Calculated properties

| formula | symmetry | case | functional | remark | result | measured |
|---|---|---|---|---|---|---|
| HfZr2TiO8 | C222 | -0.8% uniaxial strain along [001] | PET-OMat-S (machine-learned potential) | - | energy relative to the unstrained cell 0.320 meV/atom; uniaxial stress, positive in tension -0.960 GPa | - |
| MnSiO3 | R3c | at 2.5 GPa | PBE | - | largest spin moment on one atom 4.850 μB | - |
| hexagonal BaSr2Cl6 | #174 | -1.5% biaxial strain parallel to (0001) | PET-OMat-S (machine-learned potential) | - | energy relative to the unstrained cell 2.555 meV/atom; mean in-plane stress, positive in tension -1.011 GPa | - |
| tetragonal potassium hexachlorostannate | #128 | - | PBE0@PBE | - | calculated smallest direct gap 4.829 eV | - |
| monoclinic Ga4P3As | #8 | - | r2SCAN+D3(BJ) | - | hole mass (harmonic mean over directions) 0.207 m_e; shear modulus (Hill average) 55.95 GPa; Young's modulus (Hill average) 138.1 GPa; Poisson's ratio (Hill average) 0.234; Vickers hardness (empirical estimate) 8.449 GPa | - |
| La4NiOS6 | P63mc | - | LDA | doubtful: it includes the strain energy of another functional's geometry | formation energy -2.17 eV/atom | - |
| SiO2 | P6422 | +4.5% uniaxial strain along [1-100] | PBE | - | volume 14.2 Å³/atom | unstrained SiO2 (P6222): volume 13.23 Å³/atom (diffraction) |
| cubic Pb2TaTiO6 | #225 | - | r2SCAN | - | density of states at the Fermi level 0.274 states/eV per atom | - |
| tetragonal TaAl | #123 | - | SCAN | - | calculated band gap 0.00 eV | TaAl (phase not stated): band gap 0 eV (metallic, no gap) |
| InAlPAs | Pm | - | LDA | - | density 4.359 g/cm³; mean distance to the nearest neighbour 2.431 Å; lattice constant a 7.022 Å; lattice constant b 4.058 Å; lattice constant c 7.024 Å; β of the conventional cell 109.4 ° | - |
| orthorhombic WMo | #65 | uniaxial strain ε = +0.8% along [001] | PBE | - | volume 16.0 Å³/atom | - |
| monoclinic Sc5Al3N8 | #10 | Pm-type order, 46% pairs of dissimilar atoms | PBE | - | formation energy -1.57 eV/atom | - |
| tetragonal BST50 | #123 | uniaxial strain ε = -1.2% along [100] | PET-OMAD-S (machine-learned potential) | - | volume 12.1 Å³/atom | - |
| orthorhombic LaYO3 | Pnma | started as Pnma | LDA | doubtful: it includes the strain energy of another functional's geometry | formation energy -3.76 eV/atom | - |
| trigonal cobalt chloride | #164 | - | rev-vdW-DF2 | without LO-TO splitting | highest zone-center phonon frequency 255 cm-1 | - |
| tetragonal Fe2PtCo9 | #123 | - | LDA | - | formation energy 0.02 eV/atom | - |
| monoclinic Bi2TaNbO8 | #6 | - | PBE | - | volume 14.8 Å³/atom | - |
| Tl2Ba2CuO6 | I4/mmm | +1.5% uniaxial strain along [110] | PBE | - | mean transverse strain -0.403 % | - |
| rock-salt ScSb | Fm-3m | - | PBEsol | - | elastic constant C44 24.26 GPa; Poisson's ratio (Hill average) 0.279; longitudinal speed of sound in a polycrystal 4.731 km/s; transverse speed of sound in a polycrystal 2.619 km/s; elastic Debye temperature 298.8 K | - |
| NiSb | F-43m | - | PBEsol | - | density of states within about 0.2 eV of the Fermi level 0.805 states/eV per atom; mean Fermi velocity 7.012 10⁵ m/s; energy relative to the P63/mmc structure 547.2 meV/atom | - |
| MgGeSe3 | - | sheet | LDA | doubtful | work function 6.60 eV | - |
| rhombohedral HfZrTiTe6 | #146 | - | LDA | - | volume 27.1 Å³/atom | - |
| hexagonal KCaCO3F | #187 | - | PBE | without LO-TO splitting | highest zone-center phonon frequency 1430 cm-1 | - |
| orthorhombic Pb2HfTiO6 | #25 | uniaxial strain ε = +2% along [010] | SevenNet-l3i5 (machine-learned potential) | - | energy relative to the unstrained cell 2.955 meV/atom; uniaxial stress, positive in tension 3.426 GPa | - |